Calculated properties

crystal & symmetry & method & atomic volume [Å³/atom] & measured \\
\hline
baddeleyite TiO2 & - & optB88-vdW & 9.8 & volume 8.68 Å³/atom (diffraction) \\
VNbC2 & R-3m & PET-OMat-S (machine-learned potential) & 10.2 & - \\